| crystal | symmetry | system | method | remark | electron affinity [eV] | measured |
|---|---|---|---|---|---|---|
| γ-GaSe | R3m, no. 160 | nanosheet, 1-layer-thick film | optB88-vdW | - | 4.10 | GaSe (phase not stated): electron affinity 3.35 eV |
| LiAlH<sub>4</sub> (110) | P-43m, no. 215 | thickness t = 8.5 Å | AM05 | - | 2.80 | - |
| HfSnS<sub>4</sub> (110) | Imma, no. 74 | thickness t = 10.3 Å | DFT-PBEsol | - | 5.09 | - |
| BiSbTe<sub>3</sub> | R3m, no. 160 | nanosheet, 1-layer-thick film | r²SCAN+rVV10 | doubtful | 4.24 | - |
| Ge<sub>2</sub>SiC (11-20) | R3m, no. 160 | thickness t = 3.5 Å | DFT (LDA) | - | 4.36 | - |
| Sn<sub>2</sub>PbSeTe<sub>2</sub> (11-20) | P3m1, no. 156 | thickness t = 6.6 Å | DFT-PBE | - | 3.81 | - |
| ordered Cd<sub>0.5</sub>Zn<sub>0.5</sub>Te (11-20) | R3m, no. 160 | thickness t = 8.8 Å | PBE0@PBE | - | 2.98 | - |
| BiSbSe<sub>3</sub> | R3m, no. 160 | nanosheet, thickness of 3 layers | DFT-r2SCAN | doubtful | 4.91 | - |
| GeSb<sub>2</sub>Se<sub>4</sub> | - | nanosheet | rev-vdW-DF2 | doubtful | 4.96 | - |
| ZrO2 | P42/nmc | (101) surface, 5.9 Å film | DFT-PBEsol | - | 3.05 | ZrO2 (phase not stated): electron affinity 2.4 eV |
| orthorhombic SnSe | Pnma, no. 62 | nanosheet, 1-layer-thick film | RPBE+SOC | - | 3.20 | SnSe (orthorhombic (GeS-type, Pnma)): electron affinity 4.03 eV ((100) face, photoemission plus optical absorption) |
| Cd2PI | P3m1 | (11-20) surface, 6.5 Å film | DFT-PBE | - | 3.81 | - |
| Ga2PAs | P3m1 | (11-20) surface, 3.9 Å film | DFT-PBEsol | - | 3.84 | - |
| NiPS3 | C2/m | sheet, 1 layer | DFT-r2SCAN | not the ground state | 4.83 | - |
| ordered Zr<sub>0.75</sub>Hf<sub>0.25</sub>Se<sub>2</sub> | Pmm2, no. 25 | nanosheet, thickness of 2 layers | DFT (LDA) | doubtful | 5.28 | - |
| GaAlNAs (11-20) | P3m1, no. 156 | thickness t = 5.3 Å | DFT-PBEsol | - | 4.21 | - |
| NaCuO2 | C2/m | (100) surface, 5.7 Å film | PBE+U | - | 5.06 | - |
| SnSi<sub>2</sub>Ge<sub>3</sub> (100) | Pmn2<sub>1</sub>, no. 31 | slab thickness 8.2 Å, H-passivated | DFT-PBE | - | 3.44 | - |
| ordered AlP<sub>0.2</sub>As<sub>0.8</sub> (11-20) | R3m, no. 160 | thickness t = 4.0 Å | DFT-PBE | - | 3.71 | - |
| Si<sub>2</sub>CGe (100) | Pmn2<sub>1</sub>, no. 31 | thickness t = 6.8 Å | DFT-PBEsol | - | 4.56 | - |
| alpha-LiFeO2-type LiInO<sub>2</sub> (110) | - | thickness t = 7.7 Å | rVV10 | - | 4.11 | - |
| Sn<sub>3</sub>SiGe<sub>2</sub>C<sub>6</sub> (010) | Cm, no. 8 | thickness t = 15.3 Å | DFT-PBEsol | - | 4.61 | - |
| monoclinic NaOH (010) | - | thickness t = 11.8 Å | r²SCAN+D3(BJ) | - | 1.11 | - |
| In2GaP2As | Imm2 | (010) surface, 18.3 Å film | DFT-PBE | - | 4.00 | - |
| Ge<sub>5</sub>Si (100) | Imm2, no. 44 | slab thickness 6.1 Å, H-passivated | DFT (LDA) | - | 2.81 | - |
| Al2PAs | R3m | (11-20) surface, 7.9 Å film | HSEsol | - | 4.19 | - |
| K<sub>2</sub>PtSi<sub>2</sub> (11-20) | P-3m1, no. 164 | thickness t = 11.5 Å | SCAN | - | 3.46 | - |
| diamond-cubic Ge (110) | - | slab thickness 4.0 Å, H-passivated | DFT-PBE | - | 3.15 | - |
| HfSe2 | P21/c | (001) surface, 9.9 Å film | DFT-PBEsol | - | 4.37 | - |
| zinc-blende GaP (110) | F-43m, no. 216 | thickness t = 11.5 Å | DFT (LDA) | - | 4.52 | electron affinity 3.74 eV ((110) face, photoemission ionisation energy less the band gap) |
| CuInSe<sub>2</sub> (11-20) | P3m1, no. 156 | thickness t = 4.1 Å | DFT-PBE | - | 3.96 | CuInSe2 (chalcopyrite, I-42d): electron affinity 4.58 eV (300 K) |
| ordered Hf<sub>0.5</sub>Zr<sub>0.5</sub>O<sub>2</sub> (010) | Pmmn, no. 59 | thickness t = 7.1 Å | DFT (LDA) | - | 3.00 | - |